DFT results

BiKO₃ in R-3 by GGA-PBE → elastic constant C44 16.34 GPa, frequency of the highest optical mode at Γ in the computed cell 531.1 cm⁻¹, Poisson's ratio (Hill) 0.306, longitudinal wave velocity of the polycrystalline aggregate 3.879 km s⁻¹, polycrystalline transverse sound velocity 2.049 km s⁻¹, θD^el 260.4 K
Ru₃MoSi₄ in P-6m2 by PET-OMat-S (machine-learned potential) → elastic constant C44 125.5 GPa, frequency of the highest optical mode at Γ in the computed cell 390.2 cm⁻¹, energy of mixing ΔE_mix (reference states: RuSi and MoSi, both in space group P-6m2) -10.29 meV per atom, Poisson's ratio (Hill) 0.293, longitudinal wave velocity of the polycrystalline aggregate 6.593 km s⁻¹, polycrystalline transverse sound velocity 3.567 km s⁻¹
AlIn₃Sc₂N₆ in P3m1 by PET-MAD-S 1.6 (machine-learned potential) → elastic constant C44 111.3 GPa, Poisson's ratio (Hill) 0.253
ordered ZnS₀.₇₅Te₀.₂₅ in P3m1 by Stillinger-Weber (force field) → elastic constant C44 25.95 GPa, Poisson's ratio (Hill) 0.349, longitudinal wave velocity of the polycrystalline aggregate 5.846 km s⁻¹, polycrystalline transverse sound velocity 2.814 km s⁻¹, θD^el 335.1 K
RuWN in P4/nmm by PET-OMAD-S (machine-learned potential) → elastic constant C44 67.53 GPa, Poisson's ratio (Hill) 0.321
Ag₃LiO₂ in R-3m by MACE-MPA-0 (machine-learned potential) → elastic constant C44 8.88 GPa
ordered CsMgBr₁.₅I₁.₅ in P-6m2 by PET-OMat-S (machine-learned potential) → elastic constant C44 0.42 GPa, Poisson's ratio (Hill) 0.367
Zr₂Hf₂CN₃ in R-3m by PET-MAD-S 1.6 (machine-learned potential) → elastic constant C44 168.6 GPa, Poisson's ratio (Hill) 0.216
NbTaN in P31m by PET-MAD-S 1.6 (machine-learned potential) → elastic constant C44 123.6 GPa, Poisson's ratio (Hill) 0.307
ferroelectric LiNbO3 in R3c by GGA-PBE → elastic constant C44 45.43 GPa, Poisson's ratio (Hill) 0.274, longitudinal wave velocity of the polycrystalline aggregate 6.256 km s⁻¹, polycrystalline transverse sound velocity 3.490 km s⁻¹, θD^el 521.8 K [experimental value: C44 = 60 GPa (single crystal, constant field), Poisson's ratio = 0.25, longitudinal speed of sound = 7.4 km/s, transverse speed of sound = 3.57 km/s, Debye temperature = 571 K (single crystal, from elastic constants, niobium-rich crystal, from measured elastic constants)]
InSc₂Y₂N₅ in I4mm by MACE-MPA-0+D3(BJ) (machine-learned potential) → elastic constant C44 129.9 GPa
Zr₃Si₃N₈ in R3 by PET-OMAD-S (machine-learned potential) → elastic constant C44 73.22 GPa, Poisson's ratio (Hill) 0.294, longitudinal wave velocity of the polycrystalline aggregate 7.385 km s⁻¹, polycrystalline transverse sound velocity 3.990 km s⁻¹, θD^el 585.7 K
Co2PtNiAl4 in P4/mmm by PET-OMat-S (machine-learned potential) → elastic constant C44 107.8 GPa
SrCdSnH2 in P3m1 by r²SCAN (remark: doubtful) → elastic constant C44 26.38 GPa, Poisson's ratio (Hill) 0.239, longitudinal wave velocity of the polycrystalline aggregate 3.603 km s⁻¹, polycrystalline transverse sound velocity 2.110 km s⁻¹, θD^el 259.4 K
Ti4CrFe2Ni in R3m by PET-OMat-S (machine-learned potential) → elastic constant C44 79.05 GPa, Poisson's ratio (Hill) 0.324, longitudinal wave velocity of the polycrystalline aggregate 6.277 km s⁻¹, polycrystalline transverse sound velocity 3.200 km s⁻¹, θD^el 451.7 K
ordered In₀.₄Ga₀.₂Al₀.₄As in R3m by GGA-PBEsol → elastic constant C44 29.43 GPa
W₂Si₃C₅ in P3m1 by PET-MAD-S 1.6 (machine-learned potential) → elastic constant C44 85.95 GPa
AlInCdO₄ in R3m by MACE-MPA-0 (machine-learned potential) → elastic constant C44 30.16 GPa, Poisson's ratio (Hill) 0.367, longitudinal wave velocity of the polycrystalline aggregate 5.795 km s⁻¹, polycrystalline transverse sound velocity 2.660 km s⁻¹, θD^el 382.6 K
Al₃ScO₆ in R3 by GGA-PBEsol → elastic constant C44 117.1 GPa, frequency of the highest optical mode at Γ in the computed cell 709.6 cm⁻¹, Poisson's ratio (Hill) 0.268, longitudinal wave velocity of the polycrystalline aggregate 9.749 km s⁻¹, polycrystalline transverse sound velocity 5.486 km s⁻¹, θD^el 865.9 K
Cu₂AgWTi in I4mm by PET-OMat-S (machine-learned potential) → elastic constant C44 78.71 GPa, Poisson's ratio (Hill) 0.356, longitudinal wave velocity of the polycrystalline aggregate 4.412 km s⁻¹, polycrystalline transverse sound velocity 2.089 km s⁻¹, θD^el 285.4 K
AlScO₃ in R-3 by MACE-MPA-0+D3(BJ) (machine-learned potential) → elastic constant C44 102.9 GPa, frequency of the highest optical mode at Γ in the computed cell 695.6 cm⁻¹, Poisson's ratio (Hill) 0.289, longitudinal wave velocity of the polycrystalline aggregate 9.216 km s⁻¹, polycrystalline transverse sound velocity 5.018 km s⁻¹, θD^el 771.1 K [experimental value: AlScO3 (Pnma): transverse speed of sound = 4.86 km/s (polycrystal, bulk density 4.15 g/cm3); AlScO3 (perovskite, Pnma): longitudinal speed of sound = 10.08 km/s (isotropic aggregate)]
GaIn₂AsSb₂ in P3m1 by PET-MAD-S 1.6 (machine-learned potential) → elastic constant C44 22.06 GPa, Poisson's ratio (Hill) 0.278, calculated Vickers hardness (empirical relation) 3.775 GPa, longitudinal wave velocity of the polycrystalline aggregate 3.820 km s⁻¹, polycrystalline transverse sound velocity 2.119 km s⁻¹, θD^el 224.4 K
NiFe₂Mn in P4/mmm by PET-OMat-S (machine-learned potential) → elastic constant C44 135.6 GPa, Poisson's ratio (Hill) 0.245, longitudinal wave velocity of the polycrystalline aggregate 5.472 km s⁻¹, polycrystalline transverse sound velocity 3.179 km s⁻¹, θD^el 471.2 K
YMn6Si4Ge2 in P6/mmm by MACE-MPA-0 (machine-learned potential) → elastic constant C44 82.12 GPa, frequency of the highest optical mode at Γ in the computed cell 395.2 cm⁻¹, Poisson's ratio (Hill) 0.220, longitudinal wave velocity of the polycrystalline aggregate 6.029 km s⁻¹, polycrystalline transverse sound velocity 3.613 km s⁻¹, θD^el 496.5 K
CdZn5S3O3 in P3m1 by LDA (remark: doubtful) → elastic constant C44 21.44 GPa, Poisson's ratio (Hill) 0.380, longitudinal wave velocity of the polycrystalline aggregate 5.196 km s⁻¹, polycrystalline transverse sound velocity 2.285 km s⁻¹, θD^el 308.0 K
Fe₈W₃Ti in P3m1 by EAM (force field) → elastic constant C44 84.79 GPa, frequency of the highest optical mode at Γ in the computed cell 440.3 cm⁻¹
Cd₂AsCl in R3m by PET-MAD-S 1.6 (machine-learned potential) → elastic constant C44 8.15 GPa, Poisson's ratio (Hill) 0.349, longitudinal wave velocity of the polycrystalline aggregate 3.223 km s⁻¹, polycrystalline transverse sound velocity 1.552 km s⁻¹, θD^el 168.6 K
InCuTe₂ in P3m1 by GGA-PBE (remark: doubtful) → elastic constant C44 12.24 GPa, Poisson's ratio (Hill) 0.316, longitudinal wave velocity of the polycrystalline aggregate 3.300 km s⁻¹, polycrystalline transverse sound velocity 1.711 km s⁻¹, θD^el 181.0 K [experimental value: InCuTe2 (I-42d): longitudinal speed of sound = 3.516 km/s (polycrystal, 295 K, ultrasonic pulse-echo), transverse speed of sound = 1.853 km/s (polycrystal, 295 K, ultrasonic pulse-echo), Debye temperature = 195 K (calorimetric, specific heat); InCuTe2 (I-42d): Poisson's ratio = 0.313]
MoNbCN in P3m1 by PET-MAD-S 1.6 (machine-learned potential) → elastic constant C44 142.7 GPa, Poisson's ratio (Hill) 0.261
MnLiAsO₄ in I-4 by PET-OMat-S (machine-learned potential) → elastic constant C44 26.39 GPa, Poisson's ratio (Hill) 0.346, longitudinal wave velocity of the polycrystalline aggregate 4.657 km s⁻¹, polycrystalline transverse sound velocity 2.260 km s⁻¹, θD^el 311.9 K
TaKRb₂O₈ in I-42m by GGA-PBEsol → elastic constant C44 10.68 GPa, frequency of the highest optical mode at Γ in the computed cell 901.8 cm⁻¹, energy of mixing ΔE_mix (reference states: K₃TaO₈ and Rb₃TaO₈, both in space group I-42m) 5.819 meV per atom, Poisson's ratio (Hill) 0.317, longitudinal wave velocity of the polycrystalline aggregate 3.349 km s⁻¹, polycrystalline transverse sound velocity 1.732 km s⁻¹
Ta5Al2C3 in R-3m by PET-OMat-S (machine-learned potential) → elastic constant C44 149.9 GPa, Poisson's ratio (Hill) 0.247